First-principles data

DFT-PBE run on LaNi2Si2 (I4/mmm), external pressure of 3 GPa finished: a-axis lattice constant = 4.091 Å, mass per unit volume = 6.466 g/cm3, avg. NN distance rNN = 2.501 Å, mean distance d_avg of the 16 nearest atoms from the La site = 3.154 Å [experimental value: LaNi2Si2 (I4/mmm) at ambient pressure: a = 4.112, c = 9.712 Å (polycrystal, Guinier powder X-ray diffraction)]
DFT-HSE06 run on ordered In0.5Ga0.5S0.25Se0.75 (P3m1), -3% equibiaxial strain in (0001) finished: theoretical band-gap energy = 1.97 eV
WC run on face-centered cubic Zr finished: compression modulus = 96 GPa [experimental value: Zr (P63/mmc): bulk modulus 89 GPa]
LAK run on ScB2Sb3 (P-6m2) finished: density of electronic states g(E) within roughly 0.4 eV on either side of the Fermi level = 0.404 states/eV per atom
DFT-PBE run on ScInAlN3 (P-3m1) (remark: without LO-TO splitting) finished: highest optical phonon frequency at Γ = 675 cm⁻¹
DFT-PBEsol run on W2Mo (Fmmm), -3% [100] uniaxial strain finished: density of electronic states g(E) within roughly 0.2 eV on either side of the Fermi level = 0.538 states/eV per atom
MACE-MPA-0 (machine-learned potential) run on ZrNbN2 (P4/mmm) finished: compression modulus = 292 GPa
rigid-ion Morse (force field) run on Li4SiO4 (Cmcm) finished: mean atomic volume = 9.2 Å³/atom